First-principles data

orthorhombic MgGeN2 [Pna21], (100) surface, 11.0 Å film | PBEsol | ionisation energy 4.89 eV
hafnium tin sulfide HfSnS₄ [C2/m], two-dimensional crystal, 2-layer slab | PBE+D3(BJ) | ionisation energy 6.51 eV
zinc monoxide, (10-10) slab, 11.4 Å thick film | r2SCAN | ionisation energy 6.04 eV; vs experimental value: ionisation energy = 7.82 eV ((10-10) face)
indium gallium aluminum antimonide InGaAlSb₃ [Cm], (010) slab, 13.3 Å thick film | r2SCAN | ionisation energy 4.82 eV
gallium mononitride, (10-10)-oriented film, thickness of about 11 Å, with substitution of the outermost Ga by In | HSE06@PBE | ionisation energy 5.60 eV
monoclinic hafnium(IV) oxide [P2₁/c], (010) slab, 10.3 Å thick film | PBE (remark: doubtful: the cell's symmetry or starting geometry may have kept it from a lower structure) | ionisation energy 3.60 eV
magnesium zinc sulfide MgZn₄S₅ [R3m], (11-20) slab, 5.7 Å thick film | LDA | ionisation energy 6.13 eV
cubic zirconium oxide sulfide, (001) slab, 5.6 Å thick film | HSE06@PBE | ionisation energy 6.01 eV